DFT (r2SCAN) gives hexagonal PdPt3 (space group P63/mmc) a volume of 15 Å³/atom.

DFT-PBEsol predicts that Zr2PbH (space group I4/mcm) has a calculated band gap of 0.0 eV.

DFT-PBEsol gives hexagonal PaCo3B2 (space group P6/mmm) a bulk modulus of 262 GPa.

r2SCAN+rVV10 gives triclinic SbI3Cl8 (space group P-1) an energy of formation of -0.6 eV/atom.

isotropic Eliashberg theory in PBEsol predicts that YbCd2 (space group P63/mmc) has a superconducting temperature by isotropic Eliashberg theory of 0.0 K.

hybrid DFT (HSE06) gives KNH2 (space group P21/m) a calculated band gap of 3.7 eV.

DFT (r2SCAN) gives rhombohedral Pb2SiO4 (space group R3) a volume of 19 Å³/atom. Experimentally, Pb2SiO4 (C2) has a volume of 16.01 Å³/atom (diffraction).

hybrid DFT (HSE06) gives cubic Tl2TeCl6 (space group Fm-3m) a calculated least direct gap of 3.36 eV.

r2SCAN, of the electrons alone, at long wavelengths predicts that monoclinic IrSbAs (space group P21/c) has a refractive index of 4.356 and a birefringence of 0.358.

DFT (r2SCAN) predicts that monoclinic RbNbMoO6 (space group Cm) has a volume of 15 Å³/atom.

DFT (r2SCAN) predicts that tetragonal NaLiZnS2 (space group I-4m2) has a net moment of 0.0 μB/atom.

HSE06+D3 predicts that rhombohedral SnSe (space group R-3m) has a net moment of 0.0 μB/atom.

DFT (r2SCAN) gives KSrP (space group P-62m) a volume of 31 Å³/atom.

r2SCAN+rVV10 predicts that orthorhombic Li3AgS2 (space group Ibam) has a calculated band gap of 2.6 eV.

r2SCAN+rVV10 with independent particles and HSE06's gap gives rhombohedral Ge2SbTe3Cl (space group R3m) an electronic permittivity by independent particles of 25.63, a spread of the onset of absorption between polarisations of 0.28 eV and an absorption coefficient at 589 nm of 72.48 per μm.

hybrid DFT (HSE06) predicts that rhombohedral AlCrO3 (space group R3c) has a calculated least direct gap of 4.79 eV.

r2SCAN+rVV10 gives monoclinic V2O5 (space group C2/m) a density of 3.50 g/cm³, an energy above competing phases of 15 meV/atom and a cohesive energy of 5.94 eV/atom. In the lab, V2O5 (Pmmn) shows a cohesive energy of 5.56 eV per atom. In the lab, V2O5 (shcherbinaite, Pmmn) shows a density of 3.36 g/cm³ (synthetic).

hybrid DFT (HSE06) predicts that ferruccite (NaBF4) (space group Cmcm) has a net moment of 0.0 μB/atom.

DFT (r2SCAN) gives orthorhombic NbPdPt (space group Imm2) a calculated band gap of 0.0 eV.

DFT (r2SCAN) predicts that monoclinic SrSeBr (space group P21/c) has a net moment of 0.0 μB/atom.

DFT (r2SCAN) predicts that tetragonal MgZnGe (space group P4/nmm) has a density of 5.01 g/cm³, an energy above competing phases of 61 meV/atom, a cohesive energy of 2.47 eV/atom and a states at Fermi level of 0.22 per eV per atom.

DFT (r2SCAN) predicts that CsLuS2 (space group R-3m) has a net moment of 0.0 μB/atom.

a learned potential, on a structure that the potential relaxed and DFT didn't gives LiCaNbS4 (space group Pnma) a volume by a learned potential, on a structure that it relaxed and DFT didn't of 23.69 Å³ per atom, a formation energy by a learned potential, on a structure that it relaxed and DFT didn't of -1.466 eV per atom and an energy above rivals by a learned potential, on a structure that it relaxed and DFT didn't of 110 meV per atom.

r2SCAN+rVV10 gives orthorhombic BiSbSe2S (space group Pnma) an energy of formation of -0.4 eV/atom.